First-principles data

SnF4 [I4/mmm], sheet, 3 layers by r2SCAN+D3(BJ) → IP 11.30 eV
SnSi₂CGe₂ [Cm], (010)-oriented surface, 3.7 Å film by r²SCAN → IP 5.02 eV
BP, (110)-oriented film, about 10 Å thick by HSE06@PBE → IP 6.02 eV
Al₂In₂S₅O [C2], (100)-oriented surface, 9.1 Å film by r²SCAN → IP 5.79 eV
Ge3H, sheet, with Cl for the outermost H by GGA-PBEsol → IP 5.88 eV
B₂NP [R3m], (112̄0)-oriented surface, 7.3 Å film by revPBE → IP 5.02 eV
AlGaSb₂ [R3m], (112̄0)-oriented surface, 6.6 Å film by RPBE → IP 4.68 eV
ZnMgSe₂ [P3m1], (112̄0)-oriented surface, 4.1 Å film by HSE06@PBE → IP 6.92 eV
PbFCl-type PbFI, ultrathin sheet, 2 layers by DFT-LDA → IP 6.60 eV
GeCrTe₃, Sb_Ge in a sheet, 1 in 6 by LAK (remark: doubtful) → IP 5.07 eV
Ge₅STe₄ [Cm], (010)-oriented surface, 4.1 Å film by r²SCAN → IP 4.65 eV
rutile ZnF2 [P42/mnm], (110) surface, 6.8 Å film by r²SCAN → IP 8.70 eV
CdSb-type ZnSb, (100)-oriented surface, 9.4 Å film by HSE06@PBE → IP 5.09 eV
ZnTe [F-43m], (110) surface, 8.7 Å film by GGA-PBEsol → IP 5.27 eV; vs experimental value: ionisation energy 5.76 eV ((110) face)
LuYLa₂O₆ [P3m1], (112̄0)-oriented surface, 3.8 Å film by GGA-PBE → IP 4.48 eV
Bi₃SbTe₆, ultrathin sheet by GGA-PBE → IP 5.32 eV
tetradymite-type Sb₂SeTe₂, ultrathin sheet, 1 layer by DFT-LDA → IP 5.15 eV
ScAlN2 [P4/mmm], (110) surface, 6.4 Å film by r2SCAN+D3(BJ)-ATM → IP 3.67 eV
SiGe₃ [Imm2], (010)-oriented surface, 19.6 Å film, hydrogen-capped by optB86b-vdW → IP 4.36 eV
In₂BAlN₄ [I4̄], (100)-oriented surface, 11.4 Å film by GGA-PBEsol → IP 5.08 eV
Sc5InN6 [C2/m], (100) surface, 14.3 Å film by optB88-vdW → IP 3.75 eV
rock-salt RbBr [Fm-3m], (110) surface, 9.7 Å film by r²SCAN → IP 5.78 eV
BiSb3Se2Te3S, sheet by GGA-PBE (remark: doubtful) → IP 4.94 eV
GaS, ultrathin sheet, under +1.2% of biaxial strain in its plane by AM05 → IP 5.93 eV
C [Fd-3m], (111) surface, 16.4 Å film, hydrogen-capped by r²SCAN → IP 3.51 eV
InBP₂ [R3m], (112̄0)-oriented surface, 3.6 Å film by GGA-PBE → IP 5.45 eV
Ga2TeSe, sheet by GGA-PBEsol (remark: doubtful) → IP 5.10 eV
Ca₃BN₃ [P4/mmm], (110)-oriented surface, 10.1 Å film by optB88-vdW → IP 2.66 eV
Al₂InAs₃ [I4̄m2], (100)-oriented surface, 8.2 Å film by PBE0@PBE → IP 5.90 eV
ZnMgO₂ [R3̄m], (101̄0)-oriented surface, 5.3 Å film by RPBE+D3 → IP 4.74 eV
WSeTe [P6₃mc], ultrathin sheet, 1 layer by rVV10 (remark: doubtful) → IP 4.72 eV
SnSb₂Te₄ [R3̄m], ultrathin sheet, 2 layers by r²SCAN → IP 4.69 eV